According to DFT-LDA, B20 FeSi (under 4 GPa) has an atomic volume of 10 Å³ per atom.
At the GGA-PBE level, rock salt VN shows an atomic volume of 9 Å³ per atom. Experiment gives it a volume of 8.82 Å³/atom (293 K, diffraction).